Measurements on unstrained Ni3Sn2S2 (R-3m) find a volume of 16.25 Å³/atom (diffraction). Within PET-OMat-S (machine-learned potential), shandite Ni₃Sn₂S₂ (+0.5% biaxial strain in the (10-10) plane) is found to have a volume of 17 Å³/atom. Within HSE06@PBE, MgGe₂ZrO₅ [#156] is found to have a calculated smallest direct gap of 2.610 eV. the Mn-Fe-Ni compound MnFeNi₆ [#123] (-3.6% biaxial strain in the (001) plane, other dimensions held) was studied in PBEsol, where its calculated band gap equals 0.0 eV. In experiments on Zr3GeO8 (I-42m), the volume is 10.91 Å³/atom (diffraction). Within r2SCAN, Zr3GeO8 [Pmmm] is found to have a volume of 11 Å³/atom. Within SCAN, rutile VO₂ is found to have a density of states within about 0.2 eV of the Fermi level of 0.456 states/eV per atom, a spin polarisation near the Fermi level of 100 % and a largest spin moment on one atom of 1.125 μB. Mg3Sb [Pm-3m] was studied in LDA (VWN) (remark: doubtful), where its mean Fermi velocity equals 8.915 10⁵ m/s. A 2D form of ordered W₀.₅Mo₀.₅S₂ (+1.5% uniaxial strain in its plane, at right angles to a shortest lattice vector, other dimensions held) was studied in HSE06@PBE, where its calculated band gap equals 2.3 eV. When Ga2AlN3 (alloy, P63mc) is measured, the band gap is 4.09 eV (film, photoluminescence peak). gallium aluminum nitride (Ga₂AlN₃) [#146] was studied in HSE06@PBE, where its calculated smallest direct gap equals 3.683 eV. In the lab, Sr2MnO4 (I4/mmm) shows an ordered moment of 2.42 μB (K2NiF4 type, for Mn, along c, neutron diffraction). K2NiF4-type Sr₂MnO₄ was studied in SCAN, where its largest spin moment on one atom equals 2.648 μB. Within PBE, lead zirconium titanium oxide (Pb₃Zr₂TiO₉) [#38] (-0.5% biaxial strain in the (001) plane) is found to have a longest distance from Zr to its first shell of neighbours of 2.286 Å and a strain normal to the (001) plane of 0.454 %. Within PBEsol, MgCdZnSe3 [P3m1] is found to have a volume of 20 Å³/atom. Within PBEsol, a 2D form of Zr₄S₄Te₃Se is found to have a work function of 4.8 eV. Experimentally, unstrained TiO2 (anatase, I41/amd) has a band gap of 3.2 eV (bulk). Within GW (G0W0 from PBEsol), anatase TiO₂ [#141] (-2.25% uniaxial strain along [001], other dimensions held) is found to have a calculated band gap of 3.6 eV. LiAgCO₃ [#9] was studied in revPBE, where its volume equals 12 Å³/atom. indium gallium aluminum oxide (In₂GaAlO₆) [#187] (at 3 GPa) was studied in RPBE, where its volume equals 12 Å³/atom. Within PBE, cubic perovskite BaZrO₃ is found to have a lowest optical phonon at the zone centre (negative if imaginary) of 98.38 cm⁻¹. Measurements on TlAlF4 (P4/mmm) find a volume of 14.23 Å³/atom (diffraction). Within LDA, thallium aluminum fluoride (TlAlF₄) [#15] is found to have a volume of 13 Å³/atom. Within PBE, ordered Sn₀.₅Si₀.₅O₂ [#65] is found to have a longest distance from Sn to its first shell of neighbours of 2.104 Å. Within HSE06, Pb₂F₂ClBr [#99] (+1.5% uniaxial strain along [100]) is found to have a calculated smallest direct gap of 4.061 eV. MgAl3 [Cmmm] (+3% biaxial strain in the (001) plane) was studied in MACE-MPA-0 (machine-learned potential), where its volume equals 18 Å³/atom. Within PBEsol, CsCl-type RuSi [Pm-3m] is found to have a transverse speed of sound in a polycrystal of 3.687 km/s and an elastic Debye temperature of 530.9 K. ordered In₀.₅Al₁.₅O₃ [#146] (-1% biaxial strain in the (0001) plane) was studied in PBEsol (remark: without LO-TO splitting), where its top optical phonon equals 717 cm-1. Within LAK, lead hafnium zirconium oxide (Pb₂HfZrO₆) [#123] is found to have a calculated band gap of 3.1 eV. niobium tungsten oxide (NbWO₅) [#107] (at 4.5 GPa) was studied in PBEsol, where its lattice constant a equals 5.227 Å, its lattice constant c equals 9.086 Å, its density equals 4.773 g/cm³, its mean distance to the nearest neighbour equals 1.857 Å, its shortest distance from Nb to its first shell of neighbours equals 1.874 Å and its longest distance from Nb to its first shell of neighbours equals 1.921 Å.